Ag2AlGaSSe3 (P1) / DFT-PBEsol / ΔH<sub>f</sub>: -0.5 eV atom⁻¹
BeZn3Se4 (R3m) / vdW-DF3-opt1 (remark: doubtful: it includes the strain energy of another functional's geometry) / ΔH<sub>f</sub>: -0.7 eV atom⁻¹
CuFeS<sub>2</sub> (copper iron sulfide) (#122) / DFT (r2SCAN) (remark: not the ground state; doubtful) / ΔH<sub>f</sub>: -0.3 eV atom⁻¹; vs observed: formation enthalpy -193.6 kJ/mol (298.15 K)
Ti<sub>3</sub>Rh (#63) / PET-OMAD-S (machine-learned potential) / ΔH<sub>f</sub>: -0.5 eV atom⁻¹
YNi<sub>2</sub>Zn (#51) / hybrid DFT (HSE06) / ΔH<sub>f</sub>: -0.4 eV atom⁻¹
VHf<sub>2</sub>S<sub>6</sub> (#162) / rVV10 / ΔH<sub>f</sub>: -1.4 eV atom⁻¹
Fe<sub>4</sub>PdPtB<sub>4</sub> (#83) / SevenNet-l3i5 (machine-learned potential) / ΔH<sub>f</sub>: -0.2 eV atom⁻¹
MgTa<sub>2</sub>S<sub>4</sub> (#58) / MS2 (remark: doubtful: it includes the strain energy of another functional's geometry) / ΔH<sub>f</sub>: -1.3 eV atom⁻¹